compound & symmetry & case & theory & remark & result & observed \\
\hline
Sn$_{2}$HgPb$_{2}$Te$_{5}$ & P4mm, #99 & +2% biaxial strain parallel to (001) & PBEsol & - & average volume per atom 31.6 Å^3/atom & - \\
Si & - & - & SCC-DFTB (tight binding) & - & bulk modulus K 98 GPa & bulk modulus 98 GPa (isothermal) \\
Hf2ZrTiO8 & Cm & at 2 GPa & HSE06 & - & calculated band gap E$_{g}$ 4.46 eV & - \\
rock-salt SnP & Fm-3m & - & PBEsol & - & electronic density of states near the Fermi level (within about 0.2 eV) 0.306 states/eV per atom; average Fermi velocity 14.39 10⁵ m/s & - \\
HfMgCu$_{2}$S$_{4}$ & P$\bar{3}$m1, #164 & - & r²SCAN & - & electronic density of states near the Fermi level (within about 0.2 eV) 0.425 states/eV per atom & - \\
WC-type NbN & - & - & revPBE & doubtful: it includes the strain energy of another functional's geometry & enthalpy of formation -1.01 eV/atom & NbN (phase not stated): formation enthalpy -235.1 kJ/mol, or -1.218 eV/atom (298 K) \\
ScGe$_{2}$SbS$_{5}$ & P3m1, #156 & - & rVV10 & without LO-TO splitting & highest Γ-point phonon frequency 313 cm⁻¹ & - \\
ZrHfGe$_{2}$O$_{8}$ & I$\bar{4}$m2, #119 & - & SevenNet-0 (machine-learned potential) & - & enthalpy of formation -2.57 eV/atom & - \\
MoW$_{2}$Ge$_{3}$Si$_{3}$ & I4mm, #107 & - & PET-MAD-S 1.6 (machine-learned potential) & without LO-TO splitting & highest Γ-point phonon frequency 424 cm⁻¹ & - \\
TaWS$_{3}$Se & Pm, #6 & - & LAK & - & electronic density of states near the Fermi level (within about 0.4 eV) 0.370 states/eV per atom & - \\
Ni & Fm-3m & - & LDA (VWN) & - & electronic density of states near the Fermi level (within about 0.2 eV) 1.771 states/eV per atom; average Fermi velocity 2.706 10⁵ m/s; spin polarisation of the electronic states near the Fermi level -79.53 %; highest spin magnetic moment among all atomic sites 0.639 μ_B & ordered moment 0.62 μB (for Ni, neutron scattering) \\
NiRu$_{5}$ & P$\bar{6}$m2, #187 & - & PBEsol & - & density 12.09 g/cm^3; average nearest-neighbor distance 2.579 Å; lattice constant a 2.675 Å; unit-cell edge length c 12.50 Å; average nearest-neighbor distance at the 12-coordinate Ni site 2.613 Å & - \\
Y2LuScO6 & P3m1 & +0.75% biaxial strain in the (0001) plane & SevenNet-0 (machine-learned potential) & - & average volume per atom 13.0 Å^3/atom & - \\
GaScO3 & C2/m & - & optB88-vdW & doubtful: it includes the strain energy of another functional's geometry & enthalpy of formation -2.91 eV/atom & - \\
ordered ZnSe$_{0.5}$Te$_{0.5}$ & P3m1, #156 & ε = +3% along [0001], all other strain components zero & PBE & - & energy difference ΔE with respect to the unstrained lattice 6.485 meV/atom; σ (uniaxial, tension positive) 2.720 GPa & - \\
Ga$_{2}$InP$_{3}$ & I$\bar{4}$m2, #119 & -3.6% [100] uniaxial strain & r2SCAN+D3(BJ) & - & directional harmonic mean hole mass ⟨1/m$_{h}$*⟩⁻¹ 0.231 m_0; energy difference ΔE with respect to the unstrained lattice 11.92 meV/atom; σ (uniaxial, tension positive) -4.972 GPa & - \\
ordered Ge$_{0.5}$Si$_{0.5}$O$_{2}$ & C222$_{1}$, #20 & +2% [001] uniaxial strain & PET-OMat-S (machine-learned potential) & - & energy difference ΔE with respect to the unstrained lattice 0.753 meV/atom; σ (uniaxial, tension positive) 0.829 GPa & - \\
Pd$_{3}$Co$_{3}$FeMn & Pmmm, #47 & in the unit cell of MnFeCo$_{3}$Ni$_{3}$ & PBE & - & electronic density of states near the Fermi level (within about 0.2 eV) 1.097 states/eV per atom; spin polarisation of the electronic states near the Fermi level 22.88 %; highest spin magnetic moment among all atomic sites 2.729 μ_B & - \\
Al$_{5}$ScN$_{6}$ & C2/m, #12 & - & PBEsol & - & lattice constant a 5.058 Å; cell length b 8.773 Å; unit-cell edge length c 5.054 Å; density 4.142 g/cm^3; average nearest-neighbor distance 2.006 Å; β (conventional cell) 109.4 deg & - \\
ordered In$_{0.625}$Al$_{0.375}$N & C2/m, #12 & C2/m-ordered, unlike-pair fraction 50% & r²SCAN & - & average volume per atom 11.0 Å^3/atom & - \\
Si2GeN4 & P1 & +0.5% uniaxial strain along [010] & HSE06@PBE & - & calculated E$_{g}$ (direct) 5.284 eV & - \\
GeSi$_{2}$O$_{6}$ & C2, #5 & -2.25% biaxial strain parallel to (100) & HSE06@PBE & - & calculated E$_{g}$ (direct) 6.476 eV & - \\
Cs2PdI6 & Fm-3m & -1% uniaxial strain along [110] & PBEsol & without LO-TO splitting & highest Γ-point phonon frequency 201 cm⁻¹ & - \\
Sn$_{6}$Ni$_{3}$Co$_{3}$Mg & Cmm2, #35 & +1.6% biaxial strain parallel to (001) & PBEsol & - & average volume per atom 16.1 Å^3/atom & - \\